First-principles data

formula  symmetry  case  method  remark  result  observed
Na$_2$MnGe$_2$Se$_6$  I4/mcm, #140  -  revTPSS  -  lattice constant a 7.798 Å; c lattice constant 18.961 Å  a = 7.772, c = 19.077 Å (153 K, diffraction)
RuGa$_2$  Fddd, #70  -  revTPSS  -  lattice constant a 4.713 Å; unit-cell parameter b 8.107 Å; c lattice constant 8.688 Å  a = 8.19, c = 8.712 Å (orthorhombic TiSi2 type, ceramic, powder XRD, on the paper's own axes)
Th3P4-type La$_3$S$_4$  -  -  revPBE  -  cell volume per atom 24.4 Å³ per atom  volume 23.52 Å³/atom (diffraction)
monoclinic NaNiO$_2$  -  -  r2SCAN+rVV10  -  cell volume per atom 9.7 Å³ per atom  volume 9.98 Å³/atom (diffraction)
livingstonite (HgSb$_4$S$_8$)  -  -  PBEsol  -  theoretical energy gap 0.86 eV  band gap 1.68 eV
wurtzite CdSe  -  -  OFR2  -  enthalpy of formation -0.67 eV atom⁻¹  formation enthalpy -144 kJ/mol (at 298 K, from vapour pressures and emf measurements)
UAs$_2$  P4/nmm, #129  -  revPBE  -  enthalpy of formation -0.63 eV atom⁻¹  formation enthalpy -251 kJ/mol, or -0.8671 eV/atom (298 K)
B2 CsI  -  -  BEEF-vdW  -  cell volume per atom 52.9 Å³ per atom  volume 47.62 Å³/atom (diffraction)
rhombohedral Sb$_2$Te$_3$  R$\bar{3}$m, #166  -  rVV10  -  cell volume per atom 34.4 Å³ per atom  volume 31.24 Å³/atom (diffraction)
rocksalt BaO  Fm$\bar{3}$m, #225  -  r2SCAN+rVV10  -  bulk modulus B$_0$ 79 GPa  bulk modulus 66.2 GPa (6-coordinated)
rocksalt SrO  Fm$\bar{3}$m, #225  -  MS2  -  bulk modulus B$_0$ 94 GPa  bulk modulus 87.3 GPa (298 K, adiabatic)
rocksalt BaSe  -  -  B3LYP  -  theoretical energy gap 3.36 eV  band gap 3.42 eV (NaCl structure, 2 K, indirect, X-Gamma)
Ba2ZnV2O8  P21/c  on the r2SCAN structure  PBE0  -  theoretical energy gap 5.92 eV  -
Na$_2$Ta$_4$O$_{11}$  R$\bar{3}$c, #167  -  RPBE  -  lattice constant a 6.317 Å; c lattice constant 37.172 Å  a = 6.209, c = 36.619 Å (natrotantite)
rhombohedral PrAlO$_3$  -  -  optB86b-vdW  -  second-order elastic constant C$_{33}$ 406 GPa; second-order elastic constant C$_{44}$ 123 GPa; second-order elastic constant C$_{66}$ 110 GPa  -
Ti2Ag  I4/mmm  -  revPBE+D3  -  cell volume per atom 16.1 Å³ per atom  -
ZnSb2O6  P42/mnm  on the r2SCAN structure  r2SCAN0  -  theoretical energy gap 3.95 eV  band gap 3.38 eV (tri-rutile, single crystal, optical absorption)
Zn$_2$In$_2$S$_5$  R3m, #160  -  r2SCAN+D4  -  enthalpy of formation -0.79 eV atom⁻¹  -
YbP  Fm-3m  -  revTPSS  in its own antiferromagnetic order  net magnetic moment μ 0.00 μ_B/atom  -
orthorhombic SiSe2  Ibam  -  HSE06  -  enthalpy of formation -0.54 eV atom⁻¹  formation enthalpy -180 kJ/mol (298 K, thermochemical tables)
hexagonal MnPtGa  P63/mmc  -  r²SCAN  -  enthalpy of formation -0.66 eV atom⁻¹  -
cubic Sc$_2$O$_3$  -  -  r2SCAN+rVV10  -  cohesive energy (E$_c$) 7.31 eV atom⁻¹  cohesive energy 7.07 eV per atom (heats of formation)
cubic Rb$_2$TeI$_6$  -  -  r2SCAN+D4  -  cell volume per atom 44.1 Å³ per atom  -
rutile-type MnF$_2$  -  -  HSE06+D3  D3 may have made this false; of the electrons alone, at long wavelengths  refraction index 1.51; double refraction 0.0263  refractive index 1.4 (single crystal, at 6000 nm), size of the birefringence 0.029 (at 632 nm)
Ru$_2$VGe  Fm$\bar{3}$m, #225  -  PBE  -  net magnetic moment μ 0.25 μ_B/atom  -
Lu5Si3  P63/mcm  -  PBE  -  cell volume per atom 22.6 Å³ per atom  volume 22.35 Å³/atom (diffraction)
rhombohedral Bi$_2$Se$_3$  R$\bar{3}$m, #166  -  LAK  -  lattice constant a 4.263 Å; c lattice constant 30.432 Å  a = 4.14, c = 28.6 Å (Sb2Te3 type)
Li2MoO4  R-3  -  vdW-DF2  -  enthalpy of formation -2.54 eV atom⁻¹  formation enthalpy -363.36 kcal/mol (298 K)
lime (CaO)  -  -  r2SCANh  -  cell volume per atom 13.7 Å³ per atom  volume 13.92 Å³/atom (298 K, diffraction)
cubic Laves phase ZrCo$_2$  -  -  r2SCAN+D3  -  lattice constant a 6.909 Å  a = 6.95 Å (C15)
zincblende CdTe  -  -  r²SCAN  -  isotropic shear modulus 14.1 GPa; polycrystalline elastic modulus E 37.8 GPa; isotropic Poisson's ratio 0.344; second-order elastic constant C$_{11}$ 51.5 GPa; second-order elastic constant C$_{12}$ 34.7 GPa; second-order elastic constant C$_{13}$ 34.7 GPa  shear modulus 14.2 GPa, Young's modulus 36.5 GPa (polycrystal, 298 K, hot-pressed Irtran), Poisson's ratio 0.4, C11 53.8 GPa (single crystal, 300 K), C12 36.5 GPa (cubic, single crystal, 300 K, ultrasonic or resonance frequency)
beta-LiAl  Fd$\bar{3}$m, #227  -  MACE-MPA-0 (a learned potential that was trained on PBE), at its own relaxed structure and not DFT's  -  enthalpy of formation -0.18 eV atom⁻¹  formation enthalpy -13 kcal/mol (298 K)